Calculated properties

S7Se3Sn5 (P3m1), P3m1 atomic arrangement with 20% mixed pairs by PET-MAD-S 1.6+D3(BJ) (machine-learned potential) => volume per atom 23.8 Å3/atom
In2GaAlSb4 (Cm), +3% biaxial strain in the (001) plane by LDA => volume per atom 31.8 Å3/atom
AgCo2 (P-3m1) by r2SCAN => volume per atom 13.1 Å3/atom
cubic perovskite KMgF3 (Pm-3m) by PBE => volume per atom 13.3 Å3/atom; vs measured: volume 12.67 Å³/atom (diffraction)
CrN2Zr (P-6m2) by SevenNet-0 (machine-learned potential) (remark: not the ground state) => volume per atom 12.7 Å3/atom
AsGa5Sb4 (R3m) by PBEsol => volume per atom 27.4 Å3/atom
AgI3Na2 (P-3m1), biaxially strained by +1.6% in the (0001) plane by LDA => volume per atom 29.4 Å3/atom
Au2HgInSn (P-6m2) by PBEsol => volume per atom 22.8 Å3/atom
Ge5SiN8 (R-3m), -2.4% biaxial strain in the (0001) plane by PET-OMat-S (machine-learned potential) => volume per atom 9.5 Å3/atom
InN2Sc (C2/m) by LDA => volume per atom 11.6 Å3/atom
BaO6SrTi2 (Amm2) by PBE => volume per atom 12.8 Å3/atom
YCd3 (Fm-3m), at 2 GPa by r2SCAN => volume per atom 22.0 Å3/atom; vs measured: YCd3 (Fm-3m) at ambient pressure: volume 25.45 Å³/atom (diffraction)
In (Pm-3m) by r2SCAN => volume per atom 28.1 Å3/atom; vs measured: In (I4/mmm): volume 26.02 Å³/atom (diffraction)
Ga2Pb (P-3m1) by PBEsol => volume per atom 22.8 Å3/atom
C4HfMoTi2 (C2/m), under uniaxial strain of +2.4% in the [010] direction by PET-OMAD-S (machine-learned potential) => volume per atom 10.6 Å3/atom
arsenopyrite-type FeSSb by optB88-vdW => volume per atom 17.3 Å3/atom; vs measured: volume 16.59 Å³/atom (diffraction)
Na2LiAlH6 (Fm-3m), -2% uniaxial strain along [110] by PET-OMAD-S (machine-learned potential) => volume per atom 9.6 Å3/atom
AlIn5N6 (P31m) by PBEsol => volume per atom 14.5 Å3/atom
rock-salt NZr (Fm-3m), biaxially strained by +1.5% in the (001) plane by PBE => volume per atom 12.4 Å3/atom; vs measured: unstrained NZr (Fm-3m): volume 11.99 Å³/atom (diffraction)
zinc-blende CHf by SevenNet-l3i5 (machine-learned potential) => volume per atom 16.0 Å3/atom
rock-salt BrNa by SevenNet-l3i5 (machine-learned potential) => volume per atom 27.5 Å3/atom; vs measured: volume 26.65 Å³/atom (305 K, diffraction)
SnTiO2Se (Pmm2) by PET-MAD-S 1.6 (machine-learned potential) (remark: doubtful: it relaxed to a cell whose proportions differ from the given one's by over 8%) => volume per atom 18.2 Å3/atom
CuO4Sn2Zn (P4mm), external pressure of 2 GPa by r2SCAN+D3(BJ) => volume per atom 13.6 Å3/atom
wurtzite CdS (P63mc) by LDA => volume per atom 24.4 Å3/atom; vs measured: volume 25.12 Å³/atom (diffraction)